In<sub>2</sub>HfO<sub>5</sub>(001) slab [Cmcm], film 10.7 angstroms in thickness
functional: HSE
calculated band gap: 3.6 eV

Li<sub>2</sub>NbO<sub>3</sub>(010) slab [C2/m], film 8.8 angstroms in thickness
functional: HSE
calculated band gap: 2.4 eV

Pb<sub>3</sub>SnS<sub>3</sub>Se(11-20) slab [R3m], film 6.3 angstroms in thickness
functional: HSE
remark: doubtful: the cell's symmetry or starting geometry may have kept it from a lower structure
calculated band gap: 1.0 eV

Ni<sub>4</sub>InSn<sub>6</sub> [I-42m]
functional: LDA
calculated band gap: 0.0 eV

Hf<sub>2</sub>Se<sub>3</sub>(010) slab [C2/c], film 22.3 angstroms in thickness
functional: HSE
calculated band gap: 0.0 eV

GeC [P2/m]
functional: HSE
calculated band gap: 0.9 eV

Ti2Al [Pnma], (010) surface, 9.0 Å film
functional: HSE
calculated band gap: 0.0 eV

Sr<sub>2</sub>Ta<sub>2</sub>O<sub>7</sub>(110) slab [C2/m], film 5.6 angstroms in thickness
functional: GW (G₀W₀@r2SCAN)
calculated band gap: 6.6 eV
experimental value: bulk Sr2Ta2O7 (Cmcm): band gap 4.6 eV

Mg<sub>2</sub>SeI<sub>2</sub> [R-3m], isolated sheet, 3 monolayers
functional: r2SCAN+D3(BJ)
calculated band gap: 3.2 eV

YLF (LiYF<sub>4</sub>), (001) surface plane, film 10.7 angstroms in thickness
functional: GW (G₀W₀@r2SCAN)
remark: doubtful
calculated band gap: 11.2 eV
experimental value: bulk LiYF4 (scheelite, I41/a): band gap 10.0 eV

Nb<sub>5</sub>Te [Cmmm]
functional: r2SCAN+SOC
calculated band gap: 0.0 eV

Ca<sub>3</sub>PdIn<sub>3</sub>Sn<sub>2</sub>(10-10) slab [P-62m], film 13.1 angstroms in thickness
functional: HSE
calculated band gap: 0.0 eV

InGa<sub>5</sub>Sb<sub>3</sub>BiAs<sub>2</sub> [Pm]
functional: HSE
calculated band gap: 0.0 eV

CaAgSb [Pnma]
functional: HSE
calculated band gap: 0.5 eV

Hf<sub>4</sub>C<sub>3</sub>N, (110)-oriented film, approx. thickness: 11 Å, orientation: {100} (parent cubic basis), substitution: O for outermost C
functional: HSEsol
calculated band gap: 0.0 eV

CuTa<sub>2</sub>O<sub>6</sub>(100) slab [P-1], film 3.6 angstroms in thickness
functional: HSEsol
remark: not the ground state
calculated band gap: 3.1 eV
experimental value: bulk CuTa2O6 (phase not stated): band gap 2.4 eV

Ti3RuZn2, (101) film, about 9 Å thick ({310} on the underlying cubic axes), with Hf for the outermost Ti
functional: HSE
calculated band gap: 0.0 eV

Fe<sub>9</sub>Mo<sub>3</sub>Co<sub>2</sub> [Amm2]
functional: GGA-PBEsol
calculated band gap: 0.0 eV

Mg<sub>2</sub>Cd<sub>4</sub>Te<sub>3</sub>Se<sub>3</sub> [P1]
functional: HSE
calculated band gap: 1.9 eV

MnRuBiP<sub>3</sub> [Pm]
functional: GGA-PBEsol
calculated band gap: 0.0 eV

Fr<sub>2</sub>Na<sub>3</sub>I<sub>5</sub>(010) slab [C2/m], film 7.4 angstroms in thickness
functional: GGA-PBEsol
calculated band gap: 2.8 eV

SnGeO<sub>3</sub> [R-3]
functional: vdW-DF
calculated band gap: 2.5 eV

IrIn(010) slab [C2/m], film 6.7 angstroms in thickness
functional: r2SCAN+SOC
calculated band gap: 0.0 eV

Au2SnSb2 [R-3m], (10-11) surface, 10.6 Å film
functional: HSE
calculated band gap: 0.0 eV

PtZnIn [F-43m]
functional: HSE12s+SOC
calculated band gap: 0.0 eV

Al<sub>5</sub>InGa<sub>2</sub>Te<sub>2</sub>Se<sub>6</sub> [Pm]
functional: r2SCAN+D3(BJ)
calculated band gap: 0.9 eV

Ir4Sb4Te3S [R3]
functional: HSEsol
calculated band gap: 1.3 eV

CaRhP [P2<sub>1</sub>3]
functional: PBEsol+DMFT
calculated band gap: 0.0 eV

Ta<sub>2</sub>Au [Fmmm]
functional: HSEsol
calculated band gap: 0.0 eV

AgCuIn<sub>2</sub>Se<sub>4</sub> [I-42m]
functional: r²SCAN
calculated band gap: 0.0 eV
experimental value: AgCuIn2Se4 (alloy, I-42d): band gap 1.14 eV (film, optical absorption)

CaTl<sub>2</sub>I<sub>4</sub>(100) slab [C2/m], film 13.0 angstroms in thickness
functional: HSE
remark: doubtful: the cells may differ in a second way, such as a distortion that only some of them made, so their differences needn't come from the stated change
calculated band gap: 3.5 eV

MgCd<sub>3</sub>SeTe<sub>3</sub>(11-20) slab [P3m1], film 9.0 angstroms in thickness
functional: GGA-PBEsol
calculated band gap: 1.7 eV